Calculated properties

Compound  Space group  Theory  Result  experiment
Cs4CaNi3F12  R-3m  r2SCAN+U  gap slope with pressure 23.8 meV/GPa; theoretical gap slope with log volume -1.23 eV; theoretical least direct gap slope with log volume -1.29 eV; log moment slope with log volume -0.01; hydrostatic bulk modulus 51.6 GPa  -
Sr$_3$Ca$_2$Ir  C2/c, No. 15  r2SCAN+rVV10  resistivity times mean free path along worst axis 45.4 ×10⁻¹⁶ Ω m²; spin polarisation of current -4 %  -
TaMn2FeC  P4/mmm  DFT (r2SCAN)  nearest neighbours (Mn–C) 1.91 Å; nearest neighbours (Fe–C) 1.92 Å; nearest neighbours (Ta–Fe) 2.70 Å  -
Cl1 F6 O2 Ru1  P2/c, #13  r2SCAN+rVV10  electrons per atom (filled shells, Ru 4d) 5.2; band centre from the valence band top (filled shells, Ru 4d) -4.20 eV; electrons per atom (filled shells, Cl 3p) 2.4; band centre from the valence band top (filled shells, Cl 3p) -7.82 eV; electrons per atom (filled shells, O 2p) 4.2; band centre from the valence band top (filled shells, O 2p) -4.27 eV  -
VMnNiPt  Pmmm, No. 47  DFT (r2SCAN)  states at the Fermi level 0.47 per eV per atom  -
CsCl-type ZrPd  -  DFT (r2SCAN)  energy of formation -0.6 eV/atom  ZrPd (Cm): formation enthalpy -122.6 kJ/mol (high-temperature mixing calorimetry at 1400 K)
C$_{22}$H$_{22}$CoN$_8$O$_6$S$_2$  P$\bar{1}$, No. 2  r2SCAN+rVV10  electron mass (at 8° from [1−11]) 22 m_e  -
Na$_2$CeSc$_2$Se$_6$  C2/m, No. 12  r2SCAN+rVV10 shifted to the HSE06 gap  refractive index at 589 nm (perpendicular to the ab plane) 2.52; refractive index at 589 nm (along b) 3.08; refractive index at 589 nm (along a) 3.09  -
PtN$_2$S$_2$  C2/m, No. 12  r2SCAN+rVV10  field gradient Vzz (N) -11.5 ×10²¹ V/m²; field gradient's asymmetry (N) 0.01; quadrupole coupling size (N) 5.67 MHz; highest NQR line (N) 4.26 MHz; field gradient Vzz (S) -6.47 ×10²¹ V/m²; field gradient's asymmetry (S) 0.01  -
Sr$_5$CaTe$_6$  C2/m, No. 12  r2SCAN+rVV10 shifted to the HSE06 gap  theoretical onset above band gap 0.82 eV; onset of direct absorption at 10 per μm 3.35 eV; direct absorption at 589 nm 0.00 per μm; efficiency of an ideal solar cell 0.5 μm thick by direct absorption 1.9 %  -
SrMg2Ir2  I4/mmm  DFT (r2SCAN)  bulk modulus 81 GPa  -
KNa2PSe4  P-421c  hybrid DFT (HSE06)  theoretical least direct gap 2.29 eV; theoretical band gap with spin-orbit coupling 2.26 eV  -